DFT results

Q: What does MN15-L give for La2NiO4 (space group I4/mmm)?
A: The magnetic moment is 0.0 μB/atom.

Task: estimate the rVV10 result for LaY4 (space group Cmmm) (remark: doubtful: it includes the strain energy of another functional's geometry).
Answer: enthalpy of formation 0.0 eV per atom

Q: What does r²SCAN give for VWZn (space group P3m1) ((11-20) biaxial strain, ε = -2%)?
A: The near-Fermi-level density of states (DOS, window half-width ≈ 0.2 eV) is 0.647 states/eV per atom, the avg. Fermi velocity vF is 3.248 10⁵ m/s, the E_strain is 14.91 meV/atom and the direction-averaged in-plane stress σip (positive for tension) is -8.911 GPa.

Q: What does GGA-PBEsol give for ordered Ga0.5Al0.5N (space group P3m1) (ordered P3m1 structure with 38% unlike-atom pairs)?
A: The configurational energy relative to the ordered P3m1 structure containing 25% unlike pairs is 0.789 meV/atom.

Task: estimate the TPSSh result for Co8P8Te5Se3 (space group P1) (-3% biaxial strain in the (001) plane, other dimensions held).
Answer: calculated min. direct gap 1.173 eV

Task: estimate the TASK result for Rb2SeCl6 (space group Fm-3m).
Answer: conduction-band effective mass 0.84 m0

Q: What does r2SCAN+D4 give for carbon ditelluride (space group Cmce) (P = 3 GPa)?
A: The near-Fermi-level density of states (DOS, window half-width ≈ 0.2 eV) is 0.095 states/eV per atom.

Q: What does r2SCAN+D3(BJ) give for bcc lithium?
A: The B0 is 14 GPa.
Experimentally, Li (Im-3m) has a bulk modulus of 11.9 GPa (298 K, from elastic constants measured by EBSD-coupled nanoindentation).

Task: estimate the EAM (force field) result for FePtNi4 (space group Cmmm) (remark: without LO-TO splitting).
Answer: top zone-centre optical mode 298 cm^-1

Task: estimate the r2SCAN+rVV10 result for SnGeTe3 (space group P-31m).
Answer: near-Fermi-level density of states (DOS, window half-width ≈ 0.2 eV) 0.369 states/eV per atom, G_Hill 11.18 GPa, aggregate Young's modulus Y (VRH) 29.45 GPa, second-order elastic constant C11 58.50 GPa, second-order elastic constant C12 24.44 GPa and second-order elastic constant C13 16.50 GPa

Task: estimate the OFR2 result for niobium carbide (space group F-43m).
Answer: enthalpy of formation -0.1 eV per atom
Experimentally, NbC (fcc, Fm-3m) has a formation enthalpy of -139.8 kJ/mol (298 K).

Q: What does GGA-PBEsol give for MgPbHg2Te4 (space group I-42m) (remark: doubtful: the gap is so narrow that the bands may be inverted)?
A: The conduction-band effective mass is 0.19 m0.

Task: estimate the GGA-PBEsol result for ZrNb2Mn (space group P4/mmm) (+3% strain applied along the [110] axis).
Answer: V/N 17 A^3/atom

Task: estimate the PET-OMAD-S+D3(BJ) (machine-learned potential) result for Cd2Al2Se3Te2 (space group P-3m1).
Answer: G_Hill 19.15 GPa, aggregate Young's modulus Y (VRH) 50.38 GPa, second-order elastic constant C11 78.86 GPa, second-order elastic constant C12 34.92 GPa, second-order elastic constant C13 27.19 GPa and second-order elastic constant C33 73.51 GPa

Q: What does rSCAN give for TiSnPtS6 (space group P3m1) (+1.6% biaxial strain in the (0001) plane, other dimensions held)?
A: The calculated band-gap energy is 0.5 eV.

Task: estimate the GW (G0W0 from HSE06) result for GaInPAs (space group Pmm2) (P = 2 GPa).
Answer: calculated band-gap energy 1.5 eV

Task: estimate the GGA-PBEsol result for ScNi7O12 (space group Im-3).
Answer: near-Fermi-level density of states (DOS, window half-width ≈ 0.4 eV) 0.698 states/eV per atom and highest spin moment of any atom 0.013 μB

Q: What does LDA give for TaTiIr10 (space group Pmmm) (remark: doubtful: it includes the strain energy of another functional's geometry)?
A: The enthalpy of formation is -0.4 eV per atom.

Task: estimate the MACE-MPA-0 (machine-learned potential) result for Nb3Al2Mo4 (space group P-3m1).
Answer: frequency of the lowest Γ-point optical mode (negative values denote imaginary frequencies) 79.43 cm^-1

Q: What does GGA-PBEsol give for MgCrGaO4 (space group Imma) (remark: not the ground state)?
A: The calculated band-gap energy is 0.5 eV.

Q: What does HSE give for HgSnBi2 (space group Pm-3m)?
A: The near-Fermi-level density of states (DOS, window half-width ≈ 0.4 eV) is 0.481 states/eV per atom.

Q: What does LDA give for Nb2NiBi (space group P2_1/m)?
A: The near-Fermi-level density of states (DOS, window half-width ≈ 0.2 eV) is 0.869 states/eV per atom.

Task: estimate the GGA-PBEsol result for BaMnCO3F2 (space group P63/m) (spins ferromagnetic).
Answer: enthalpy of formation -2.4 eV per atom

Q: What does PET-OMat-S (machine-learned potential) give for Fe3Pd (space group Immm)?
A: The G_Hill is 52.10 GPa, the aggregate Young's modulus Y (VRH) is 141.0 GPa, the polycrystalline Poisson's ratio ν (Hill average) is 0.353, the longitudinal acoustic velocity (polycrystalline average) is 5.106 km s⁻¹, the transverse acoustic velocity vT in polycrystalline form is 2.431 km s⁻¹ and the elastic Debye temperature θD is 347.1 K.